Calculated properties

| crystal | space group | case | experimental value | functional | mean atomic volume [Å3/atom] |
|---|---|---|---|---|---|
| BiSBr | #11 | (100) plane strained biaxially by -0.8% | unstrained BiSBr (Pnma): volume 26.00 Å³/atom (diffraction) | rVV10 | 30.6 |
| Cs3TeO4H | P-43m | - | - | mBEEF | 28.2 |
| Rb2MgGeTe4 | #121 | - | - | r2SCAN | 35.9 |
| ordered TiS0.5SeTe0.5 | #156 | - | - | r2SCAN+rVV10 | 22.7 |
| calcium gallium oxide CaGa2O4 | #227 | - | CaGa2O4 (P21/c): volume 13.29 Å³/atom (diffraction) | LDA | 11.4 |
| half-Heusler TiCoSb | - | under uniaxial strain of -2% in the [110] direction | - | r2SCAN | 16.6 |
| MgCdPb2P4 | I-4 | - | - | SevenNet-l3i5 (machine-learned potential) | 28.0 |
| barium rhodium phosphide BaRh2P2 | #139 | - | - | PET-OMAD-S (machine-learned potential) | 19.2 |
| tin oxide Sn3O4 | #14 | under uniaxial strain of +1% in the [001] direction | - | r2SCAN+rVV10 | 16.2 |
| hafnium niobium tantalum carbide HfNb2TaC4 | #25 | - | - | r2SCAN | 11.5 |
| beryllium silver iodide BeAg2I4 | #121 | - | - | PBEsol | 33.4 |
| Ta2W intermetallic | #129 | - | - | EAM (force field) | 17.2 |
| ordered In0.4Ga0.2Al0.4N | #160 | under uniaxial strain of -1% in the [1-100] direction | - | r2SCAN | 12.5 |
| strontium zinc copper oxide Sr2ZnCuO4 | #38 | - | - | HISS | 13.5 |
| Mg7Se3Te4 | R3m | - | - | HSE06 | 30.4 |
| beryllium niobium oxide Be5NbO6 | #12 | - | - | r2SCAN | 7.9 |